Simulation summary

Formula & Space group & Case & Theory & Remark & Highest Γ-point phonon frequency [cm-1] & experimental value \\
\hline
PbSi4C3Ge2 & #156 & - & GFN1-xTB (tight binding) & without LO-TO splitting & 666 & - \\
Zr5C2As3 & #166 & - & MACE-MPA-0 (machine-learned potential) & without LO-TO splitting & 505 & - \\
MoZrN2 & #123 & - & DFT-PBEsol & without LO-TO splitting & 515 & - \\
rhombohedral BaTiO3 & - & -1% uniaxial strain along [0001] & DFT-PBE & without LO-TO splitting & 530 & unstrained BaTiO3 (R3m): highest zone-centre phonon = 522 cm⁻¹ (single crystal, Raman scattering) \\
Cs2CuBiCl6 & #123 & - & PET-MAD-S 1.6 (machine-learned potential) & without LO-TO splitting & 232 & - \\
Cd3Bi2S2Cl8 & #12 & - & PBE+D3 & without LO-TO splitting & 341 & - \\
scheelite-type KTcO4 & #88 & at 12 GPa & DFT-PBE & without LO-TO splitting & 953 & - \\
ThSb2 & #129 & +1.5% biaxial strain in the (110) plane & PET-OMat-S (machine-learned potential) & without LO-TO splitting & 137 & - \\
ordered AlP0.5As0.5 & #8 & - & GFN1-xTB (tight binding) & without LO-TO splitting & 406 & - \\
RuNi & P4/mmm & +3% shear strain between [001] and [100] & PET-OMAD-S (machine-learned potential) & without LO-TO splitting & 260 & - \\
rutile GeO2 & P42/mnm & at 3 GPa & rigid-ion Morse (force field) & without LO-TO splitting & 989 & GeO2 (rutile-type, P42/mnm) at ambient pressure: highest zone-centre phonon = 873 cm⁻¹ (300 K, micro-Raman spectroscopy) \\
InAuP2 & #160 & - & PET-OMAD-S (machine-learned potential) & without LO-TO splitting & 303 & - \\